First-principles data

Q: What does HISS give for Ga<sub>3</sub>PdIr<sub>2</sub>(110) in P4/mmm, tetragonal (10.3 Å thick)?
A: The calculated bandgap is 0.00 eV.

Q: What does HSE06 give for ScSrSb in P4/nmm, tetragonal?
A: The calculated bandgap is 0.00 eV.

Q: What does r2SCAN+D3(BJ)-ATM give for the (010) surface of silver indium telluride (AgInTe<sub>2</sub>) in Pna2<sub>1</sub>, orthorhombic (4.5 Å thick)?
A: The calculated bandgap is 2.08 eV.
In experiments on bulk AgInTe2 (I-42d), the band gap is 0.99 eV (300 K, indirect, absorption).

Task: estimate the HSE06 result for AlIn<sub>2</sub>(010) in Fddd, orthorhombic (4.8 Å thick).
Answer: calculated bandgap 0.00 eV

Q: What does HSE06 give for B2 ZnSc(110) in Pm-3m, cubic (9.3 Å thick)?
A: The calculated bandgap is 0.00 eV.

Q: What does HISS+SOC give for CdPb<sub>5</sub>S<sub>6</sub>(10-10) in P-3m1, trigonal (10.7 Å thick)?
A: The calculated bandgap is 1.26 eV.

Q: What does HSE06 give for the (010) surface of sodium gallate (NaGaO<sub>2</sub>) in Pna2<sub>1</sub>, orthorhombic (10.8 Å thick)?
A: The calculated bandgap is 4.03 eV.

Q: What does PBEsol+DMFT give for SnV(10-10) in P6/mmm, hexagonal (12.5 Å thick)?
A: The calculated bandgap is 0.00 eV.

Q: What does PBEsol give for HfZr3Ni4Ga2Sb2 in C2?
A: The calculated bandgap is 0.55 eV.

Task: estimate the HSE06+D3 result for a two-dimensional structure of BiSbSe<sub>2</sub>Te in P2<sub>1</sub>/m, monoclinic (2 layers thick).
Answer: calculated bandgap 1.15 eV
In experiments on bulk BiSbSe2Te (alloy, R-3m), the band gap is 0.16 eV (300 K, onset of infrared transmittance).

Q: What does PBEsol give for NiCo<sub>2</sub>TaSi<sub>5</sub>(11-20) in P3m1, trigonal (3.8 Å thick)?
A: The calculated bandgap is 0.00 eV.

Q: What does HSE06 give for Ga<sub>3</sub>Cd<sub>3</sub>V in R-3m, rhombohedral?
A: The calculated bandgap is 0.00 eV.